{"formula": "YAl3O6", "sg": "C2/m", "xc": "PBE", "ΔE_f [eV per atom]": -3.0}
{"formula": "cristobalite-type BPO4", "case": "under biaxial strain of +1.6% in the (001) plane", "xc": "mBJ", "remark": "doubtful", "hole conductivity effective mass (directional harmonic mean) [mₑ]": 5.080}
{"formula": "tetragonal FeRu", "sg": "P4/mmm", "case": "+0.5% uniaxial deformation along [100]", "xc": "SevenNet-l3i5 (machine-learned potential)", "strain energy E_s [meV/atom]": 0.156, "applied uniaxial stress (σ > 0 for tension) [GPa]": 0.765}
{"formula": "monoclinic SnPSe3", "sg": "P21/c", "case": "-1% uniaxial deformation along [100]", "xc": "LDA", "remark": "doubtful: the k-points may have missed a band edge, or a crossing of bands", "conduction-band effective mass [mₑ]": 0.54}
{"formula": "tetragonal MgCd2ZnTe4", "sg": "I-4", "case": "under biaxial strain of +1% in the (001) plane", "xc": "PBE", "conduction-band effective mass [mₑ]": 0.09}
{"formula": "SiSn", "sg": "Cm", "case": "-0.75% biaxial strain in the (001) plane", "xc": "PET-OMAD-S (machine-learned potential)", "strain energy E_s [meV/atom]": 0.874, "⟨σ_∥⟩ (tension positive) [GPa]": -0.697}
{"formula": "orthorhombic NiGe", "case": "under biaxial strain of -1% in the (001) plane", "xc": "WC", "density of states N(E) averaged over approximately E_F ± 0.2 eV [states/eV per atom]": 0.314}
{"formula": "hexagonal Pt6SnGeSi", "sg": "P-6", "xc": "r2SCAN", "density of states N(E) averaged over approximately E_F ± 0.2 eV [states/eV per atom]": 0.181}
{"formula": "hexagonal YTe", "sg": "P-6m2", "case": "under biaxial strain of +2.25% in the (0001) plane", "xc": "MACE-MPA-0 (machine-learned potential)", "strain energy E_s [meV/atom]": 10.09, "⟨σ_∥⟩ (tension positive) [GPa]": 2.353}
{"formula": "MnPS3", "case": "nanosheet, keeping the MnPSe3 lattice", "xc": "LDA", "highest spin magnetic moment among all atomic sites [μ_B]": 3.937}
{"formula": "RbLiTa2O6", "sg": "R32", "xc": "PBE", "V/N [Å3/atom]": 13}
{"formula": "trigonal WRu2", "sg": "P-3m1", "xc": "PET-OMat-S (machine-learned potential)", "remark": "without LO-TO splitting", "highest-frequency Γ mode without LO–TO splitting [cm^-1]": 206}
{"formula": "FeNiHgPb", "sg": "P4mm", "xc": "PBEsol", "ΔE_f [eV per atom]": 0.4}
{"formula": "monoclinic ordered In0.625Ga0.375Te", "sg": "C2", "case": "under biaxial strain of +1.6% in the (100) plane", "xc": "PBEsol", "cell length a [angstrom]": 11.48, "unit-cell edge length b [angstrom]": 7.072, "c lattice constant [angstrom]": 11.85, "theoretical density [g/cm^3]": 6.226, "average nearest-neighbor distance [angstrom]": 2.811, "d_min(In–first shell) [angstrom]": 2.811}
{"formula": "tetragonal FePt3", "sg": "P4/mmm", "observed": "FePt3 (Pm-3m): volume 14.42 Å³/atom (diffraction)", "xc": "SevenNet-l3i5 (machine-learned potential)", "V/N [Å3/atom]": 15}
{"formula": "1T-NbSe2", "sg": "P-3m1", "observed": "a = 3.53, c = 6.29 Å (1T); NbSe2 (P63/mmc): density 6.3 g/cm³", "xc": "PBE+D3(BJ)", "theoretical density [g/cm^3]": 6.695, "average nearest-neighbor distance [angstrom]": 2.597, "cell length a [angstrom]": 3.425, "c lattice constant [angstrom]": 6.123, "⟨d_NN⟩ (Se site, 3-fold coordination) [angstrom]": 2.597}
{"formula": "monoclinic PbCdSnTe3", "sg": "Cm", "case": "under uniaxial strain of +4.5% in the [100] direction, other dimensions fixed", "xc": "PBEsol", "average nearest-neighbor distance [angstrom]": 3.031, "d_min(Sn–first shell) [angstrom]": 3.055, "longest Sn–neighbour distance in the first coordination sphere [angstrom]": 3.399}
{"formula": "tetragonal NaAgSe", "sg": "P4/nmm", "case": "under biaxial strain of -0.75% in the (001) plane", "xc": "MACE-MPA-0 (machine-learned potential)", "strain energy E_s [meV/atom]": 0.419, "⟨σ_∥⟩ (tension positive) [GPa]": -0.412}
{"formula": "hexagonal Cs6NiCdO2", "sg": "P-6m2", "case": "ε_biax = -1.5% in the (10-10) plane, all other strains zero", "xc": "PBE", "average nearest-neighbor distance [angstrom]": 3.101, "d_min(Cs–first shell) [angstrom]": 2.827, "longest Cs–neighbour distance in the first coordination sphere [angstrom]": 2.859}
{"formula": "orthorhombic LaPb2NbO6", "sg": "Amm2", "case": "under biaxial strain of +0.75% in the (001) plane", "xc": "MACE-MPA-0+D3(BJ) (machine-learned potential)", "strain energy E_s [meV/atom]": 0.772, "⟨σ_∥⟩ (tension positive) [GPa]": 0.915}
{"formula": "monoclinic HfPtS2Te2", "sg": "Cm", "xc": "PET-MAD-S 1.6 (machine-learned potential)", "remark": "without LO-TO splitting", "highest-frequency Γ mode without LO–TO splitting [cm^-1]": 367}
{"formula": "beta-Zr2N2S", "case": "-1.5% uniaxial deformation along [1-100]", "xc": "r2SCAN", "remark": "without LO-TO splitting", "highest-frequency Γ mode without LO–TO splitting [cm^-1]": 644}
{"formula": "La2Au2MgSn", "sg": "P3m1", "xc": "PBE", "incompressibility [GPa]": 55}
{"formula": "orthorhombic TiNiSi2", "sg": "Pmn21", "xc": "AM05", "V/N [Å3/atom]": 13}
{"formula": "monoclinic MoWTi2O8", "sg": "Cm", "xc": "LDA", "ΔE_f [eV per atom]": -2.9}
{"formula": "rocksalt PbTe", "sg": "Fm-3m", "case": "under 1.5 GPa", "observed": "PbTe (rocksalt, Fm-3m) at ambient pressure: smallest direct gap 0.32 eV (300 K, direct)", "xc": "PBEsol", "computed lowest direct bandgap [eV]": 0.580}
{"formula": "monoclinic Li2TaNbO6", "sg": "C2", "case": "+2% uniaxial deformation along [010]", "xc": "GW (G₀W₀@PBEsol)", "computed band-gap energy [eV]": 5.6}
{"formula": "monoclinic Nb2O5", "sg": "P21/m", "case": "+2.4% uniaxial deformation along [100]", "observed": "unstrained Nb2O5 (phase not stated): electron mass 3 m_e (density-of-states)", "xc": "optB88-vdW", "remark": "doubtful", "conduction-band effective mass [mₑ]": 0.98}
{"formula": "cubic Si3C5", "sg": "P-43m", "case": "under biaxial strain of -2.25% in the (001) plane", "xc": "Tersoff (force field)", "remark": "without LO-TO splitting", "highest-frequency Γ mode without LO–TO splitting [cm^-1]": 2115}
{"formula": "cubic Na3PSe4", "sg": "I-43m", "xc": "HSE06@PBE", "computed band-gap energy [eV]": 2.1}
{"formula": "cubic CsGeCl3", "sg": "Pm-3m", "xc": "PBEsol", "V/N [Å3/atom]": 28}
{"formula": "CaCdSn", "sg": "P-62m", "xc": "r2SCAN", "remark": "doubtful: it includes the strain energy of another functional's geometry", "ΔE_f [eV per atom]": -0.5}